Calculated properties

Measurements on Gd2O2Te (I4/mmm) find a volume of 19.67 Å³/atom (diffraction). According to r2SCAN+rVV10, gadolinium oxytelluride (I4/mmm) has a volume of 19.5 Å³/atom. At the PBEsol+DMFT at 600 K, paramagnetic level, MgMnB2O5 (P-1) (double counting: following, kelvin: 600) shows a gap of the paramagnet by DMFT of 5.1 eV, a paramagnet's largest lasting local moment along one axis by DMFT of 4.9 μB and a largest instantaneous local moment along one axis by DMFT of 4.87 μB. According to DFT-r2SCAN, AcNiF7 (P2_1) has a calculated least direct gap of 2.23 eV. According to DFT-r2SCAN, RbCu3V4O12 (Im-3) has a volume of 9.8 Å³/atom. At the DFT-r2SCAN level, Mn3Ir5P (P4/nmm) shows a volume of 13.8 Å³/atom. According to DFT-r2SCAN, Th2Co12Ni5 (R-3m) has a volume of 13.0 Å³/atom. At the DFT-r2SCAN level, LaAuSn (P-62m) shows a formation energy of -0.83 eV/atom. At the DFT-HSE06 level, Li2BeO2 (Ibam) shows a calculated band gap of 8.15 eV.